DFT results

- monoclinic Bi₂O₂S₃Sr₂ in C2/m, #12: r2SCAN meta-GGA (remark: without LO-TO splitting) highest-frequency Γ mode without LO–TO splitting 581 cm-1
- AuAsSe in Cm: r2SCAN+rVV10 (remark: without LO-TO splitting) highest-frequency Γ mode without LO–TO splitting 225 cm-1
- hexagonal Ga₃Tb in P6₃/mmc, #194: r2SCAN meta-GGA (remark: without LO-TO splitting) highest-frequency Γ mode without LO–TO splitting 209 cm-1
- hexagonal VSe (vanadium monoselenide) in P6₃/mmc, #194: r2SCAN meta-GGA (remark: without LO-TO splitting) highest-frequency Γ mode without LO–TO splitting 258 cm-1
- monoclinic barium carbonate: r2SCAN meta-GGA (remark: without LO-TO splitting) highest-frequency Γ mode without LO–TO splitting 1441 cm-1; vs observed: BaCO3 (Pnma): highest zone-centre phonon 1520 cm⁻¹ (unpolarised Raman)
- tetragonal BiInNi₂Ti₂ in I4̄2d, #122: r2SCAN meta-GGA (remark: without LO-TO splitting) highest-frequency Γ mode without LO–TO splitting 251 cm-1
- cubic CuF₆Hf in Fm3̄m, #225: r2SCAN meta-GGA (remark: has imaginary modes; without LO-TO splitting) highest-frequency Γ mode without LO–TO splitting 680 cm-1
- cubic Bi₂Ti₂O₇ (bismuth pyrotitanate) in Fd3̄m, #227: r2SCAN meta-GGA (remark: has imaginary modes; without LO-TO splitting) highest-frequency Γ mode without LO–TO splitting 741 cm-1
- Ca3Ag8 in Im-3m: r2SCAN meta-GGA (remark: has imaginary modes; without LO-TO splitting) highest-frequency Γ mode without LO–TO splitting 180 cm-1
- CsNdNb2O7 in P4/mmm: r2SCAN meta-GGA (remark: has imaginary modes; without LO-TO splitting) highest-frequency Γ mode without LO–TO splitting 929 cm-1
- monoclinic SrSeO₃ (strontium selenite) in P2₁/m, #11: r2SCAN meta-GGA (remark: without LO-TO splitting) highest-frequency Γ mode without LO–TO splitting 808 cm-1
- Y2C electride in R-3m: r2SCAN+rVV10 (remark: without LO-TO splitting) highest-frequency Γ mode without LO–TO splitting 384 cm-1
- monoclinic ClH₂O₂Tb in P2₁/m, #11: r2SCAN+rVV10 (remark: without LO-TO splitting) highest-frequency Γ mode without LO–TO splitting 3734 cm-1
- sillenite bismuth silicon oxide: r2SCAN meta-GGA (remark: without LO-TO splitting) highest-frequency Γ mode without LO–TO splitting 835 cm-1; vs observed: highest zone-centre phonon 822 cm⁻¹ (90 K, infrared reflectivity)
- monoclinic BO₃Sb in P2₁/c, #14: r2SCAN+rVV10 (remark: without LO-TO splitting) highest-frequency Γ mode without LO–TO splitting 1289 cm-1
- stannite Cu₂HgS₄Sn: r2SCAN meta-GGA (remark: without LO-TO splitting) highest-frequency Γ mode without LO–TO splitting 343 cm-1